At the PBE level, Cr2F5 (chromium(II,III) fluoride) in C2/c, no. 15 (spins alternating (001) planes) shows a density ρ of 3.518 g/cc and an average distance from each atom to its closest neighbor of 1.935 angstrom.
According to PBE, NbSiC2 in P3m1, no. 156 has an average DOS within approximately ±0.2 eV of the Fermi level of 0.233 states/eV per atom.
According to PBEsol, ordered Sc0.5Al0.5N in R-3m, no. 166 has a formation energy from the elements of -1.67 eV atom⁻¹.
According to r2SCAN, Ga2Ni2Sn in P4/mbm, no. 127 has an average DOS within approximately ±0.2 eV of the Fermi level of 0.414 states/eV per atom.
At the PET-OMAD-S (machine-learned potential) level, CdHgSSe in R3m (+2.4% uniaxial strain along [0001]) shows a strain energy per atom of 2.907 meV per atom and a uniaxial normal stress (compression negative) of 1.487 GPa.
According to PBE, HfGeO4 in I41/a has a unit-cell parameter a of 4.900 angstrom, a length of lattice vector c of 10.64 angstrom, a density ρ of 8.194 g/cc and an average distance from each atom to its closest neighbor of 1.853 angstrom. As measured, it has a = 4.849 Å (scheelite, X-ray diffraction).
According to MACE-MPA-0 (machine-learned potential), MnFe2Pd3 in Pmmm, no. 47 (remark: without LO-TO splitting) has a highest-frequency Γ mode without LO–TO splitting of 207 cm⁻¹.
At the r2SCAN level, Hf4CoIr3Sb4 in P-43m (+1.5% uniaxial strain along [111]) shows an effective mass of electrons of 1.72 m_e.
According to r²SCAN+D3(BJ), MoTaS4 in P-6m2, no. 187 has an incompressibility of 58 GPa.
At the PBEsol level, HfMoSi2 in Pmm2, no. 25 shows a min. optical phonon freq. at Γ (imag. as negative) of 145.5 cm⁻¹.
According to PBE, Sr2MnO4 in I4/mmm, no. 139 has a maximum site-projected spin moment of 2.454 μ_B. Experiment gives it an ordered moment of 2.42 μB (K2NiF4 type, for Mn, along c, neutron diffraction).
According to B3PW91, ordered In0.5Al0.5P in P-4m2, no. 115 (-1% uniaxial strain along [001]) has a theoretical band gap of 2.82 eV. Experiment gives In0.5Al0.5P (alloy, F-43m) a smallest direct gap of 2.69 eV (film, 5 K).
At the PET-MAD-S 1.6 (machine-learned potential) level, η2-AlCu in C2/m, no. 12 (+1.2% biaxial strain in the (100) plane) shows a strain energy per atom of 2.833 meV per atom and a mean in-plane stress (negative in compression) of 2.769 GPa.
At the PBE level, SnCSiO6 in P2, no. 3 shows a ⟨dNN⟩ (C site, 4-fold coordination) of 1.391 angstrom.
According to PBE+D3(BJ), ordered AuBr0.5I0.5 in Amm2, no. 38 (+2% biaxial strain in the (010) plane) has a maximum first-shell bond length around iodine of 2.693 angstrom and a lattice strain Δd/d0 of the (010) planes of -0.507 %.
According to vdW-DF-C09, trigonal tellurium (at 6 GPa) (remark: without LO-TO splitting) has a highest-frequency Γ mode without LO–TO splitting of 136 cm⁻¹. Experimentally, Te (P3221) at ambient pressure has a highest zone-centre phonon of 141 cm⁻¹ (Raman at room temperature).
According to PBEsol, LaGe2TaO6 in C2/m, no. 12 has a formation energy from the elements of -2.28 eV atom⁻¹.
According to PBE, ScGa3O6 in R3, no. 146 has a volume per atom of 10.5 Å^3/atom.
At the MACE-MPA-0 (machine-learned potential) level, TiSi2C3 in P3m1, no. 156 shows a volume per atom of 10.5 Å^3/atom.
According to PET-OMat-S (machine-learned potential), CuAl3 in P4/mmm has an elastic Debye temperature θD of 360.9 K.
According to PBE+D3(BJ), ordered SnS1.25Se0.75 in Pm, no. 6 (Pm order with 54% unlike pairs) has a theoretical band gap of 0.56 eV. As measured, SnS1.25Se0.75 (alloy, P-3m1) has an optical gap of 1.71 eV (300 K, piezoreflectance).
At the PBEsol level, YSc4AlN6 in Pm, no. 6 (+3.6% shear strain between [001] and [010]) shows a strain energy per atom of 6.526 meV per atom and a shearing stress of 5.127 GPa.
According to PET-OMAD-S (machine-learned potential), BiScH6 in Fm-3m, no. 225 has a volume per atom of 16.7 Å^3/atom.
According to r²SCAN+D3(BJ), Cs2CaH2Cl2 in P4/mmm has a density ρ of 2.902 g/cc, an average distance from each atom to its closest neighbor of 2.755 angstrom, a unit-cell parameter a of 4.760 angstrom, a length of lattice vector c of 9.567 angstrom and a ⟨dNN⟩ (Cs site, 8-fold coordination) of 3.366 angstrom.